Task: estimate the GGA-PBEsol result for InNO4 (P3121).
Answer: average electron effective mass 0.32 m₀

Q: What does DFT-LDA give for ZrMo3N4 (P-3m1) (at 12 GPa)?
A: The DOS near EF (about ±0.2 eV) is 0.367 states/eV per atom.

In the lab, BaTiO3 (P4mm) shows an electron mass of 6.5 m_e (n-type).
Task: estimate the GLLB-SC result for rhombohedral BaTiO3 (R3m, No. 160) (uniaxial [0001] strain of +1.6%, laterally clamped).
Answer: average electron effective mass 1.36 m₀

In experiments on unstrained Zr3GeO8 (I-42m), the volume is 10.91 Å³/atom (diffraction).
Q: What does GGA-PBE give for Zr3GeO8 (I-42m, No. 121) (uniaxial [100] strain of -1%)?
A: The V/N is 11.1 Å^3/atom.

Q: What does GGA-PBE give for GaAuS3 (C2/c, No. 15)?
A: The heat of formation is -0.19 eV per atom.

Task: estimate the GGA-PBEsol result for TiV2NbO8 (Cmmm, No. 65).
Answer: lattice parameter along the a axis 6.513 Å, cell length b 6.534 Å, lattice parameter c 5.868 Å, theoretical density 4.928 g/cc and average nearest-neighbor distance 1.943 Å

Experiment gives unstrained MnS (α, Fm-3m) an ordered moment of 5 μB (for Mn, low temperature, neutron diffraction).
Q: What does HSE03 give for alpha-MnS (lattice parameters set to CdS values)?
A: The largest local spin magnetic moment μ_spin is 4.595 μ_B.

Q: What does r²SCAN give for Ga2AlPAs2 (I-4m2, No. 119) (under biaxial strain of +2% in the (001) plane)?
A: The V/N is 22.6 Å^3/atom.

When WSSe (P3m1) is measured, the optical gap is 1.89 eV (film, 1 layer, 4 K, reflectance contrast and photoluminescence).
Q: What does GW (G0W0 from PBE) give for WSSe (P-3m1) (-0.75% uniaxial strain along [11-20])?
A: The theoretical band gap Eg is 1.13 eV.

Task: estimate the PBE+U result for NaCaCoF6 (C2/c, No. 15).
Answer: heat of formation -3.09 eV per atom

Q: What does GGA-PBE give for LaGe2TaO8 (I-4m2, No. 119)?
A: The lowest zone-center optical phonon frequency (negative if imaginary) is 74.86 1/cm, the average electronic part of the relative permittivity is 4.578, the n∞ (orientational average) is 2.140 and the ne − no is 0.135.

Q: What does r²SCAN give for Ga2AlSbAs2 (I-4m2, No. 119)?
A: The heat of formation is -0.41 eV per atom.

Task: estimate the revTPSS result for GaVS4 (Cmcm).
Answer: theoretical band gap Eg 0.56 eV

Measurements on HfO2 (P21/c) find a shear modulus of 109.2 GPa (powder, sonic resonance at room temperature). Measurements on HfO2 (phase not stated) find a Young's modulus of 220 GPa.
Task: estimate the MACE-MPA-0+D3(BJ) (machine-learned potential) result for tetragonal HfO2.
Answer: arithmetic mean of the Voigt and Reuss shear moduli 57.55 GPa, E_VRH 156.5 GPa, single-crystal elastic constant C11 372.9 GPa, single-crystal elastic constant C12 250.1 GPa, single-crystal elastic constant C13 49.06 GPa and single-crystal elastic constant C33 301.6 GPa

Q: What does GGA-PBE give for CoPdNi2Ge4 (Pm)?
A: The V/N is 14.5 Å^3/atom.

Task: estimate the GGA-PBEsol result for MnCoW2O8 (P2, No. 3).
Answer: theoretical band gap Eg 0.00 eV

Q: What does GGA-PBE give for HfNbN2 (P3m1, No. 156)?
A: The theoretical density is 8.815 g/cc, the average nearest-neighbor distance is 2.058 Å, the lattice parameter along the a axis is 3.320 Å and the lattice parameter c is 5.909 Å.

Task: estimate the GGA-PBEsol result for HfWO4 (Pc) (+2.25% shear strain between [001] and [010]).
Answer: theoretical band gap Eg 0.00 eV

Q: What does PBE+D3(BJ) give for W2SeTe3 (P3m1, No. 156) (3 GPa)?
A: The V/N is 22.0 Å^3/atom.

Q: What does GW (G0W0 from PBE) give for ZrHf3O8 (P2/m, No. 10)?
A: The theoretical band gap Eg is 5.53 eV.

Task: estimate the GGA-PBE result for a sheet of VSe2 (-1% uniaxial strain along a shortest lattice vector) (remark: not the ground state; doubtful).
Answer: magnetic moment per atom 0.19 Bohr magnetons per atom

Q: What does GFN1-xTB (tight binding) give for CoNi4Si10 (R-3m, No. 166) (remark: without LO-TO splitting)?
A: The maximum zone-center phonon frequency (no LO-TO splitting) is 342 1/cm.

Task: estimate the GGA-PBE result for PbCd2F6 (I4/mmm, No. 139) (under biaxial strain of +3% in the (001) plane).
Answer: direction-averaged in-plane stress σip (positive for tension) 4.141 GPa

When VC (Fm-3m) is measured, the shear modulus is 157 GPa (298 K) and the Young's modulus is 430 GPa (cubic).
Task: estimate the GGA-PBE result for rock-salt VC.
Answer: DOS near EF (about ±0.2 eV) 0.531 states/eV per atom, mean Fermi velocity ⟨vF⟩ 4.890 10⁵ m/s, arithmetic mean of the Voigt and Reuss shear moduli 212.3 GPa, E_VRH 518.2 GPa, single-crystal elastic constant C11 646.2 GPa and single-crystal elastic constant C12 140.2 GPa

Task: estimate the GGA-PBE result for ScInN2 (Pna21, No. 33) (remark: doubtful).
Answer: orientationally averaged effective hole mass (harmonic average) 3.228 m₀

Q: What does SCAN give for InGaAsSb (Pmm2, No. 25) (+1.5% biaxial (010) strain at constant perpendicular cell length)?
A: The energy relative to the unstrained structure is 4.679 meV/atom and the direction-averaged in-plane stress σip (positive for tension) is 1.847 GPa.

Q: What does GGA-PBEsol give for Na2CuCl3 (P-3m1, No. 164)?
A: The lattice parameter along the a axis is 3.814 Å, the lattice parameter c is 9.269 Å, the theoretical density is 3.070 g/cc, the average nearest-neighbor distance is 2.657 Å, the min. Cu–1NN distance is 2.554 Å and the first-shell Cu bond distance (max.) is 2.554 Å.

Task: estimate the r2SCAN+D3(BJ) result for Se5S (P1, No. 1) (remark: doubtful).
Answer: orientationally averaged effective hole mass (harmonic average) 0.420 m₀

Task: estimate the PBE+U result for Tl2CoFeF7 (Imma).
Answer: magnetic moment per atom 0.18 Bohr magnetons per atom

Task: estimate the PET-OMat-S (machine-learned potential) result for TaW2N3 (R32, No. 155).
Answer: lowest zone-center optical phonon frequency (negative if imaginary) 156.9 1/cm

Q: What does GGA-PBE give for Mg2STe (P3m1, No. 156) (+2% biaxial (0001) strain at constant perpendicular cell length)?
A: The theoretical lowest direct bandgap is 1.672 eV.

Q: What does LAK give for TaNbC2 (P-6m2)?
A: The DOS near EF (about ±0.2 eV) is 0.406 states/eV per atom and the mean Fermi velocity ⟨vF⟩ is 6.482 10⁵ m/s.